Calculated properties

Crystal, Symmetry, Case, observed, Theory, Result
RuGeS, Pmn21, "Mn substituting for Ru, 12.5% Mn", -, r2SCAN meta-GGA, unit-cell edge length a 2.998 angstrom; unit-cell parameter b 5.292 angstrom; c-axis length 6.070 angstrom; mean distance between the dopant and its 6 nearest neighbours 2.434 angstrom; relative change in volume per atom 0.698 %
Ta, Im-3m, "Sn substituting for Ta, 1 in 32", -, DFT (PBE), unit-cell edge length a 3.325 angstrom; mean distance between the dopant and its 8 nearest neighbours 2.943 angstrom; relative change in volume per atom 0.491 %
ordered GaP0.4As0.6, R3m, -, -, DFT (PBEsol), unit-cell edge length a 3.939 angstrom; c-axis length 48.24 angstrom; calculated density 4.883 g/cm3; average nearest-neighbor distance ⟨dNN⟩ 2.395 angstrom; min. internuclear distance 2.355 angstrom
ordered In0.75Al0.25Sb, Amm2, -, -, DFT-LDA, unit-cell edge length a 4.508 angstrom; unit-cell parameter b 9.013 angstrom; c-axis length 12.75 angstrom; calculated density 5.504 g/cm3; average nearest-neighbor distance ⟨dNN⟩ 2.725 angstrom; In–neighbour distance averaged over the 4 closest atoms 2.785 angstrom
CdHgSTe, R3m, "Al_{Cd} defect, 1 in 7", -, DFT (PBEsol), unit-cell edge length a 4.379 angstrom; c-axis length 21.23 angstrom; mean distance between the dopant and its 4 nearest neighbours 2.529 angstrom; relative change in volume per atom -0.502 %
PtSn4, Ccce, -, "a = 6.418, b = 11.366, c = 6.384 Å (orthorhombic PtSn4, Ccce setting, diffraction refinement, on the paper's own axes)", DFT (PBEsol), unit-cell edge length a 6.426 angstrom; unit-cell parameter b 11.36 angstrom; c-axis length 6.421 angstrom; calculated density 9.492 g/cm3; average nearest-neighbor distance ⟨dNN⟩ 2.787 angstrom; Pt–neighbour distance averaged over the 8 closest atoms 2.792 angstrom
IrNi3Si4, Pm, -, -, DFT (PBE), unit-cell edge length a 5.261 angstrom; unit-cell parameter b 3.365 angstrom; c-axis length 5.823 angstrom
CoFe, Pm-3m, -, "a = 2.86 Å (wairauite), density 8.2 g/cm³ (wairauite)", DFT (PBEsol), unit-cell edge length a 2.797 angstrom; calculated density 8.707 g/cm3; average nearest-neighbor distance ⟨dNN⟩ 2.423 angstrom; min. internuclear distance 2.423 angstrom
ordered Ga0.5Al0.5P, R3m, "Ge_{Al} defect, 1 in 7", -, DFT (PBEsol), unit-cell edge length a 3.824 angstrom; c-axis length 19.36 angstrom; mean distance between the dopant and its 4 nearest neighbours 2.407 angstrom; relative change in volume per atom -0.577 %
ordered Ga1.5Al0.5O3, Cm, "Si_{Ga} defect (site 2 of 3), 1 in 9", -, DFT (PBE), unit-cell edge length a 12.42 angstrom; unit-cell parameter b 3.035 angstrom; c-axis length 5.813 angstrom; mean distance between the dopant and its 4 nearest neighbours 1.670 angstrom; relative change in volume per atom 0.681 %
HfWN2, P-6m2, -, -, r2SCAN meta-GGA, unit-cell edge length a 2.945 angstrom; c-axis length 5.763 angstrom; calculated density 14.97 g/cm3; average nearest-neighbor distance ⟨dNN⟩ 2.186 angstrom; W–neighbour distance averaged over the 6 closest atoms 2.141 angstrom
Ga2S2Se, Cc, -, -, DFT (PBEsol), unit-cell edge length a 11.31 angstrom; unit-cell parameter b 6.561 angstrom; c-axis length 7.048 angstrom; calculated density 4.173 g/cm3; average nearest-neighbor distance ⟨dNN⟩ 2.337 angstrom; conventional-cell β 120.7 °
TaZrN, P4/nmm, -, -, DFT (PBEsol), unit-cell edge length a 3.079 angstrom; c-axis length 9.158 angstrom; calculated density 10.95 g/cm3; average nearest-neighbor distance ⟨dNN⟩ 2.203 angstrom; min. internuclear distance 2.182 angstrom
rucklidgeite (PbBi2Te4), -, -, "a = 4.438, c = 41.775 Å (powder X-ray diffraction), density 7.93 g/cm³ (trigonal, X-ray density)", rev-vdW-DF2, unit-cell edge length a 4.471 angstrom; c-axis length 42.17 angstrom; calculated density 7.750 g/cm3; average nearest-neighbor distance ⟨dNN⟩ 3.154 angstrom; mean interlayer d-spacing 14.06 angstrom
ordered Si0.5Ge0.5, Cm, -, -, DFT (PBEsol), unit-cell edge length a 20.41 angstrom; unit-cell parameter b 3.932 angstrom; c-axis length 5.554 angstrom; conventional-cell β 105.7 °
Li5CuO2S, P4/mmm, "As_{S} defect, 1 in 4", -, DFT (PBE), unit-cell edge length a 3.843 angstrom; c-axis length 7.842 angstrom; mean distance between the dopant and its 12 nearest neighbours 2.672 angstrom; relative change in volume per atom 1.585 %
ordered Ge1.5Si1.5N4, Imm2, "Ga_{Si} defect (6-fold site), 1 in 6", -, DFT (PBEsol), unit-cell edge length a 5.663 angstrom; unit-cell parameter b 5.703 angstrom; c-axis length 8.049 angstrom; mean distance between the dopant and its 6 nearest neighbours 2.028 angstrom; relative change in volume per atom 1.961 %
Zn2Al5, C2/m, "Ga_{Zn} defect, under +1.5% of biaxial strain in the (001) plane ({311} on the underlying cubic axes), 1 in 10", -, DFT (PBE), unit-cell edge length a 9.589 angstrom; unit-cell parameter b 2.925 angstrom; c-axis length 8.319 angstrom; mean distance between the dopant and its 12 nearest neighbours 2.882 angstrom; relative change in volume per atom 0.174 %
ordered Ga0.2Al0.8N, R3m, "O_{N} defect (site 2 of 5), 20% O", -, DFT (PBE), unit-cell edge length a 3.154 angstrom; c-axis length 38.53 angstrom; mean distance between the dopant and its 4 nearest neighbours 1.953 angstrom; relative change in volume per atom 1.753 %
Nb3WC4, Pm-3m, -, -, DFT (PBEsol), unit-cell edge length a 4.418 angstrom
Ni2Al5, C2/m, -, -, DFT (PBEsol), unit-cell edge length a 9.045 angstrom; unit-cell parameter b 3.864 angstrom; c-axis length 5.613 angstrom
GaAlSbAs, P3m1, -, -, DFT (PBEsol), unit-cell edge length a 4.159 angstrom; c-axis length 6.852 angstrom; calculated density 4.747 g/cm3; average nearest-neighbor distance ⟨dNN⟩ 2.509 angstrom; Sb–neighbour distance averaged over the 4 closest atoms 2.612 angstrom; As–neighbour distance averaged over the 4 closest atoms 2.501 angstrom
SiC, C2/m, "P substituting for Si (3-fold site), 1 in 36", -, r2SCAN meta-GGA, unit-cell edge length a 10.10 angstrom; unit-cell parameter b 3.085 angstrom; c-axis length 5.603 angstrom; mean distance between the dopant and its 3 nearest neighbours 1.891 angstrom; relative change in volume per atom -0.414 %
Mo4SSe3Te4, P3m1, "I_{Te} defect (site 3 of 4), 1 in 12", -, PBE+D3(BJ), unit-cell edge length a 3.366 angstrom; c-axis length 26.29 angstrom; mean distance between the dopant and its 3 nearest neighbours 2.753 angstrom; relative change in volume per atom -0.144 %
HfTiVN3, P3m1, -, -, r2SCAN meta-GGA, unit-cell edge length a 3.067 angstrom; c-axis length 7.335 angstrom
SiO2, C2, "H substituting for O (site 3 of 5), 1 in 16", -, DFT (PBEsol), unit-cell edge length a 7.695 angstrom; unit-cell parameter b 11.87 angstrom; c-axis length 5.128 angstrom; mean distance between the dopant and its 2 nearest neighbours 1.960 angstrom; relative change in volume per atom 0.903 %
In2NSb, P-4m2, -, -, DFT (PBEsol), unit-cell edge length a 3.818 angstrom; c-axis length 6.486 angstrom
β-GaSe, P6_3/mmc, -, "a = 3.742 Å (β (GaS type), β assignment uncertain)", PBE+D3(BJ), unit-cell edge length a 3.778 angstrom; c-axis length 15.98 angstrom
Zr3Ni3Sb4, I-43d, "Cu_{Ni} defect, 1 in 12", -, r2SCAN meta-GGA, unit-cell edge length a 9.105 angstrom; mean distance between the dopant and its 8 nearest neighbours 2.704 angstrom; relative change in volume per atom 0.408 %
Sn2Si3, C2/m, -, -, r2SCAN meta-GGA, unit-cell edge length a 21.39 angstrom; unit-cell parameter b 4.165 angstrom; c-axis length 5.905 angstrom; conventional-cell β 105.7 °
MnCo2Ge, Fm-3m, -, "a = 5.743 Å (L2_1 Heusler, bulk)", DFT (PBE), unit-cell edge length a 5.732 angstrom
MnS, R-3m, "N_{S} defect, 1 in 14", -, DFT (PBEsol), unit-cell edge length a 3.517 angstrom; c-axis length 8.500 angstrom; mean distance between the dopant and its 6 nearest neighbours 2.035 angstrom; relative change in volume per atom -4.978 %